First-principles data

## BaAuCdGe2 (I-4m2)
DFT-r2SCAN results
formation energy: -0.48 eV atom⁻¹

## Pd-Au-Ag-Cu compound PdAuAgCu (No. 99)
DFT-PBEsol results
electron-phonon resistivity at 300 K: 2.5 micro-ohm cm

## Hf-Au-Cu-Zn compound HfAuCuZn (No. 216)
DFT-r2SCAN results
electronic density of states near the Fermi level (within about 0.2 eV): 0.339 states/eV per atom
mean carrier speed at the Fermi energy: 6.296 10⁵ m/s
Drude plasma energy ħω_p averaged over directions: 4.782 eV
product of resistivity and electron mean free path, averaged over directions: 14.48 10⁻¹⁶ Ω m²

## Ti-V compound Ti2V3 (No. 69)
DFT-PBEsol results
electronic density of states near the Fermi level (within about 0.2 eV): 1.699 states/eV per atom

## Zn-Y-Sc-Al compound ZnYScAl (No. 216)
DFT (LDA) results
second-order elastic constant C44: 74.24 GPa
ν (Hill average): 0.263
speed of sound (longitudinal, polycrystalline): 5.404 km s⁻¹
aggregate shear-wave velocity V_S: 3.063 km s⁻¹
Debye temperature from elastic wave velocities: 375.0 K

## SrN3Cl (No. 11)
DD-r²SCANH results
calculated E_g (direct): 7.385 eV

## NbW2S4Te2 (No. 8), at 1.5 gigapascals
rVV10 results
remark: without LO-TO splitting
ω_max(Γ): 376 1/cm

## MgGaAlSeSTe2 (No. 1), (010)-plane biaxial strain: +1.5%, cell clamped out of plane
DFT-r2SCAN results
E(ε) − E(0): 3.525 meV atom⁻¹
average in-plane stress (tensile positive): 1.290 GPa

## titanium nitride Ti4N3 (No. 139)
MS2 results
remark: doubtful: it includes the strain energy of another functional's geometry
formation energy: -1.65 eV atom⁻¹

## AlNbO4 (F-43m)
optB88-vdW results
ν (Hill average): 0.410
speed of sound (longitudinal, polycrystalline): 7.378 km s⁻¹
aggregate shear-wave velocity V_S: 2.878 km s⁻¹
Debye temperature from elastic wave velocities: 334.7 K

## Ti4Si3Ge (Cm)
DFT-r2SCAN results
average nearest-neighbor distance around Si (CN = 9): 2.587 Å
average nearest-neighbor distance around Ge (CN = 9): 2.598 Å

## CdHgC4N4SeS3 (No. 1)
DFT-r2SCAN results
formation energy: 0.13 eV atom⁻¹

## francium cadmium chloride FrCdCl3 (No. 221)
PBEsol+D3(BJ)+SOC results
electron effective mass: 0.24 m_e

## rubidium cadmium indium fluoride RbCdInF6 (No. 149)
DFT-PBEsol results
electron effective mass: 0.62 m_e

## CsRbAs2F8 (No. 5)
DFT (LDA) results
electron effective mass: 1.84 m_e

## KNaTeBr2Cl4 (No. 5)
DFT-r2SCAN results
average ε_∞: 3.059
n_avg (long-wavelength limit, mean over directions): 1.749

## SrCd3S4 (P4/mmm), on the lattice of SrCa3S4
DFT-r2SCAN results
average nearest-neighbor distance: 2.751 Å
average nearest-neighbor distance at the 6-coordinate Cd site: 2.874 Å

## BaCa5Si2O2 (No. 44)
PBEsol+D3(BJ) results
remark: doubtful: it includes the strain energy of another functional's geometry
formation energy: -1.61 eV atom⁻¹

## ErPdCu4 (F-43m)
DFT-r2SCAN results
atomic volume: 14.2 A^3/atom

## calcium lanthanum sulfide Ca2LaS3 (No. 164)
MS-B86bl results
electronic density of states near the Fermi level (within about 0.2 eV): 0.281 states/eV per atom

## barium palladium germanide BaPd2Ge (No. 166)
HSEsol results
electronic density of states near the Fermi level (within about 0.2 eV): 0.511 states/eV per atom

## titanium aluminum tantalum carbide TiAlTa2C4 (No. 10)
PET-MAD-S 1.6 (machine-learned potential) results
formation energy: -0.61 eV atom⁻¹

## ZrTiS6 (Pm)
PBEsol+DMFT results
maximum PM-phase persistent d-shell moment: 0.000 μ_B
highest instantaneous on-site magnetic moment of the d electrons: 1.478 μ_B

## Ta-Zr-Cr-Mo compound TaZrCrMo3 (No. 160), cell parameters taken from HfZrCrMo3
DFT-HSE06 results
remark: without LO-TO splitting
ω_max(Γ): 335 1/cm

## calcium magnesium cadmium oxide CaMg2CdO4 (No. 65)
DFT-PBEsol results
B_0: 139 GPa

## Nb3Se2 (I4/mmm)
DFT-HSE06 results
remark: doubtful: it includes the strain energy of another functional's geometry
formation energy: -0.71 eV atom⁻¹

## InB3Sb2As2 (No. 38)
DFT (LDA) results
atomic volume: 18.7 A^3/atom

## rubidium mercury selenide Rb2HgSe (No. 225)
DFT-PBEsol results
electron effective mass: 0.34 m_e

## BiSbS2O2 (No. 63)
DFT-HSE06 results
hole conductivity effective mass (directional harmonic mean): 0.685 m_e

## Ga3P2As (No. 44)
DFT-PBEsol results
remark: without LO-TO splitting
ω_max(Γ): 369 1/cm

## 2H-silver aluminate, (0001) biaxial strain, ε = +1%
DFT-r2SCAN results
remark: without LO-TO splitting
ω_max(Γ): 795 1/cm
observed: unstrained AgAlO2 (3-layer polytype, R-3m): highest zone-centre phonon 711 cm⁻¹ (powder, Raman)

## K5AuBr4 (C2/m), on the lattice of K5AuCl4
DFT-HSE06 results
calculated band gap E_g: 4.01 eV